Computed values

GGA-PBEsol run on K₇NbAs₄ (Pmn2₁, no. 31), Sr-on-K substitution (3-fold site), 1 out of 14 finished: calculated widest gap near the Fermi level = 0.804 eV, calculated gap between filled and empty levels = 0.144 eV; vs measured: undoped K7NbAs4 (Pmn21): band gap 1.8 eV
GGA-PBEsol run on SrInN, (100) film, slab thickness of about 10 Å, surface indexed in the ordered cell finished: lattice constant a = 3.844 Å, lattice constant b = 8.228 Å, mean distance to the nearest neighbour = 2.200 Å, height between the outermost atoms = 7.921 Å
LDA run on TlCdZrF7 (Cmcm), neutral Tl-on-Zr antisite, 40-atom cell, from the pure elements (remark: doubtful: it includes the strain energy of another functional's geometry) finished: formation energy = 12.12 eV
HSE06 run on CrAl₈ (I4/mmm, no. 139), (001) facet, 7.8 Å thin film (remark: doubtful) finished: spin polarisation near the Fermi level = 3.43 %
r²SCAN run on CsCo₂Se₂ (I4/mmm, no. 139), Zn-on-Co substitution, Zn doping level: 10% finished: density of states within about 0.4 eV of the Fermi level = 0.281 states/eV per atom, spin polarisation near the Fermi level = -76.53 %, net spin moment of the cell = 22 μB, largest spin moment on one atom = 2.235 μB
r²SCAN run on Mg₂Hf₂Ti (I4/mmm, no. 139), Cu-on-Mg substitution, 1 out of 10 finished: substitution energy = 0.29 eV
LDA run on rock-salt GaTe (Fm-3m), Fe substituting for Ga, 1 in 27 (remark: doubtful: it includes the strain energy of another functional's geometry) finished: substitution energy = 0.31 eV
PBEsol0 run on In₃Al₄AsSb₆ (R3m, no. 160), neutral In vacancy (next to 1 As and 3 Sb), periodic cell with 42 atoms (remark: doubtful) finished: net spin moment of the cell = 0.000 μB, largest spin moment on one atom = 0.288 μB